First-principles data

Task: estimate the DSH result for InAlPAs (space group P3m1).
Answer: calculated smallest direct gap 2.120 eV

Q: What does RS-DDH give for orthorhombic KGaH2 (space group Cmcm)?
A: The calculated smallest direct gap is 2.150 eV.

Q: What does r²SCAN give for BaO2 (space group Immm)?
A: The calculated smallest direct gap is 2.473 eV.

Q: What does HSE give for orthorhombic InTaO4 (space group Cmmm) (sheared by +3% between the [010] and [100] axes)?
A: The calculated smallest direct gap is 4.157 eV.

Task: estimate the evGW0@r2SCAN result for rhombohedral ordered In0.5Al0.5P (space group R3m) ((11-20)-plane biaxial strain: +3%, cell clamped out of plane).
Answer: calculated smallest direct gap 1.852 eV
Experiment gives In0.5Al0.5P (alloy, F-43m) a smallest direct gap of 2.61 eV (film, 6e+17 carriers per cm³, p-type cladding layer in laser structure, photoreflectance).

Task: estimate the evGW0@PBEsol result for orthorhombic BeZn3S2Se2 (space group Amm2).
Answer: calculated smallest direct gap 3.343 eV

Q: What does HSE give for rhombohedral AuSbF6 (space group R-3)?
A: The calculated smallest direct gap is 2.676 eV, the shear modulus (Hill average) is 1.00 GPa, the Young's modulus (Hill average) is 2.76 GPa, the elastic constant C11 is 4.53 GPa, the elastic constant C12 is 2.50 GPa and the elastic constant C13 is 4.83 GPa.

Q: What does HSE give for orthorhombic ordered Ge0.25Si0.75 (space group Pmn21)?
A: The calculated smallest direct gap is 1.194 eV.

Task: estimate the RS-DDH result for monoclinic Hf2TiS5Se (space group Cm).
Answer: calculated smallest direct gap 1.097 eV

Q: What does rMGGAC give for trigonal Cs2PdF6 (space group P-3m1)?
A: The calculated smallest direct gap is 3.075 eV.

Task: estimate the HSE result for NaLiZnTe2 (space group P3m1).
Answer: calculated smallest direct gap 1.789 eV

Q: What does HSE06+D3(BJ) give for monoclinic GaSbSeTe2 (space group C2/m) (remark: doubtful: it relaxed to a cell whose proportions differ from the given one's by over 8%)?
A: The calculated smallest direct gap is 0.319 eV.

Q: What does r2SCAN+D3(BJ) give for monoclinic F (space group C2/m) (at a pressure of 1.5 GPa) (remark: doubtful)?
A: The calculated smallest direct gap is 3.300 eV.

Q: What does optB88-vdW give for Cs2GeF2Cl4 (space group I4/mmm) (at 1 GPa)?
A: The calculated smallest direct gap is 2.005 eV.

Task: estimate the HSE result for trigonal In2Ga5AlP8 (space group P3m1).
Answer: calculated smallest direct gap 1.565 eV and hole mass (harmonic mean over directions) 0.366 m_e

Task: estimate the TASK result for trigonal ScGaAl2N4 (space group P3m1).
Answer: calculated smallest direct gap 4.173 eV

Q: What does MGGAC give for tetragonal BeZn4Se5 (space group I-4)?
A: The calculated smallest direct gap is 3.206 eV.

Q: What does LAK give for rhombohedral RbBa2O6At (space group R-3)?
A: The calculated smallest direct gap is 2.320 eV.

Task: estimate the HSE result for CsKWO2F4 (space group Cm) (+1.5% biaxial strain in the (001) plane).
Answer: calculated smallest direct gap 4.695 eV

Q: What does HSE give for rhombohedral Pb3MgSe2Te2 (space group R3m) (+2% (10-10) biaxial strain)?
A: The calculated smallest direct gap is 1.200 eV, the energy relative to the unstrained cell is 4.975 meV/atom and the mean in-plane stress, positive in tension is 1.216 GPa.

Q: What does DFT-LDA give for orthorhombic ordered In0.25Al0.75N (space group Amm2)?
A: The calculated smallest direct gap is 2.175 eV.

Task: estimate the HSE result for tetragonal Ga2Te5 (space group I4/m) (sheared by +1.2% between the [001] and [110] axes).
Answer: calculated smallest direct gap 1.698 eV
Experimentally, Ga2Te5 (I4/m) has a smallest direct gap of 1.36 eV (film, optical absorption corrected for scattering).

Q: What does HSE give for AlB2N2P (space group I-4m2) (+3% uniaxial strain along [110])?
A: The calculated smallest direct gap is 2.246 eV.

Task: estimate the optB88-vdW result for trigonal Sc2GaAlN4 (space group P3m1).
Answer: calculated smallest direct gap 2.807 eV

Task: estimate the DD-r2SCANH result for Ba5P4 (space group Cmce).
Answer: calculated smallest direct gap 1.996 eV

Task: estimate the HSE result for rhombohedral SrCO3 (space group R3m).
Answer: calculated smallest direct gap 6.475 eV

Task: estimate the HSE result for orthorhombic perovskite MgTiO3 (space group Pnma).
Answer: calculated smallest direct gap 3.991 eV
In experiments on MgTiO3 (R-3), the band gap is 3.7 eV (298 K).

Task: estimate the r2SCAN+D3(BJ)-ATM result for monoclinic Ag3NbS2TeSe (space group Cm) (+2% (001) biaxial strain).
Answer: calculated smallest direct gap 1.917 eV

Task: estimate the LAK result for trigonal SrAl2C2 (space group P-3m1) (+0.5% (0001) biaxial strain).
Answer: calculated smallest direct gap 1.847 eV

Task: estimate the HSE result for CrN2 (space group P63/mmc).
Answer: calculated smallest direct gap 0.788 eV

Q: What does HSE give for orthorhombic Cs2SnBrI3 (space group Immm)?
A: The calculated smallest direct gap is 1.369 eV.

Task: estimate the HISS result for monoclinic CuAlGaS3Br (space group Cm) (sheared by +1.5% between the [001] and [010] axes).
Answer: calculated smallest direct gap 3.071 eV